Computed values

| Formula | Symmetry | System | Functional | Remark | Result | lab value |
|---|---|---|---|---|---|---|
| monoclinic NiCuO2 | No. 12 | - | PBEsol | - | magnetic moment per atom 0.25 Bohr magnetons per atom | - |
| MgCo2P2 | I4/mmm | - | r2SCAN | - | formation energy from the elements -0.57 eV atom⁻¹ | - |
| V8MoWAl2 | I4/mmm | - | r2SCAN+SOC | - | formation energy from the elements -0.13 eV atom⁻¹ | - |
| tetragonal MgTl2F4 | No. 139 | - | PBEsol | without LO-TO splitting | highest optical phonon frequency at Γ 455 cm^-1 | - |
| orthorhombic Cr3Nb | No. 71 | - | HSE06 | - | formation energy from the elements 0.88 eV atom⁻¹ | - |
| cubic AlScYAg | No. 216 | same cell size and shape as MgYScAl | r2SCAN | - | theoretical Eg 0.00 eV | - |
| tetragonal GeC (germanium carbide) | No. 136 | - | SOGGA11 | - | theoretical Eg 1.83 eV | - |
| monoclinic HgPbSeTe | No. 8 | - | r2SCAN | doubtful: the gap is so narrow that the bands may be inverted | hole effective mass mh* harmonically averaged over directions 0.205 m_0 | - |
| orthorhombic CuLi4NBrCl | No. 44 | +0.5% equibiaxial strain in (010) | HSE06 | - | theoretical Eg 2.46 eV | - |
| monoclinic YBaBS4 | No. 12 | - | EV93 | - | hole effective mass mh* harmonically averaged over directions 0.891 m_0 | - |
| SnNbS3Se | P3m1 | - | r2SCAN+rVV10 | - | density 4.862 g/cm³; mean nearest-neighbor separation 2.549 Å; lattice parameter a 3.572 Å; cell length c 11.96 Å; mean bond length between the Nb site and its 6 nearest neighbours 2.516 Å | - |
| tetragonal InMoHf2 | No. 123 | at a pressure of 6 GPa | optB86b-vdW | - | mean density of states in a window of roughly ±0.2 eV centred on EF 0.551 states/eV per atom; mean Fermi speed 4.337 10⁵ m/s | - |
| NbSi | Pnma | - | r2SCAN | - | V/N 15.3 Å³ per atom | - |
| monoclinic VHfSe2Te2 | No. 10 | same cell size and shape as HfZrSe2Te2 | rVV10 | without LO-TO splitting | highest optical phonon frequency at Γ 202 cm^-1 | - |
| rhombohedral YBr3 (yttrium bromide) | No. 148 | - | rVV10 | - | formation energy from the elements -2.19 eV atom⁻¹ | formation enthalpy = -845.6 kJ/mol, or -2.191 eV/atom (298 K, solution calorimetry in 4 N HX) |
| Nb4Mo3Ir | Pmmm | - | r2SCAN | - | formation energy from the elements -0.27 eV atom⁻¹ | - |
| orthorhombic BeCd4Te5 | No. 44 | - | r2SCAN | - | electron band mass 0.12 m_0 | - |
| tetragonal CdLa2Ba | No. 99 | - | PBEsol | - | lowest optical-branch frequency at the BZ center (negative for an imaginary mode) 51.61 cm^-1 | - |
| orthorhombic Zn3Pt3Zr2Hf | No. 38 | - | HSE06 | - | theoretical Eg 0.00 eV | - |
| tetragonal AlMnCr | No. 107 | - | HSE06 | without LO-TO splitting | highest optical phonon frequency at Γ 449 cm^-1 | - |
| Co2Ni4In2BC | I4/mmm | - | PBEsol+SOC | - | magnetic moment per atom 0.13 Bohr magnetons per atom | - |
| rhombohedral Zr4CN3 | No. 166 | - | vdW-DF-cx | - | theoretical Eg 0.00 eV | - |
| orthorhombic MnTe (manganese telluride) | No. 36 | (100) biaxial strain, ε∥ = +2.4%, ε⊥ = 0 | DD-RSH-CAM | - | theoretical Eg 3.15 eV | unstrained MnTe (NiAs type, P63/mmc): band gap = 1.3 eV (bulk crystal) |
| rhombohedral RhFeF6 | No. 148 | - | PBEsol | doubtful | hole effective mass mh* harmonically averaged over directions 4.290 m_0 | - |